According to RPBE, orthorhombic CuGeO3 (Pmma) (compare: mixture) has a volume V from the Hammer–Hansen–Nørskov functional (RPBE) of 18.20 Å3/atom, a RPBE formation energy of -1.074 eV atom⁻¹ and a largest atomic magnetic moment calculated with the RPBE functional of 0.56 Bohr magnetons. In experiments on it, the volume is 11.98 Å³/atom (diffraction).

According to r²SCAN, NbMnCo2 (Fm-3m) has an E_form of -0.23 eV atom⁻¹.

At the r2SCAN+rVV10 level, NiWTe4 (P21/m) shows a net magnetic moment μ of 0.00 Bohr magnetons per atom.

At the r²SCAN level, CrO₅P (P4/n, tetragonal) shows a calculated energy gap of 1.68 eV.

At the r²SCAN level, Ni₂GeSb (Pmmn, orthorhombic) shows an energy relative to competing phases of 28 meV/atom and a density of states at the Fermi energy of 0.58 per eV per atom.

According to HSE, Ba2HfSnO6 (Fm-3m) has an E_form of -2.87 eV atom⁻¹.

According to an optimally tuned hybrid (PBE-based), alpha-LiGaO2 (R-3m) has a tuned fraction of short-range exact exchange of 27.2 % and a spread of the WF selected for tuning of 1.17 Å².

At the HSE level, palladium(II) selenide (PdSe) (P4₂/m, tetragonal) shows a net magnetic moment μ of 0.00 Bohr magnetons per atom.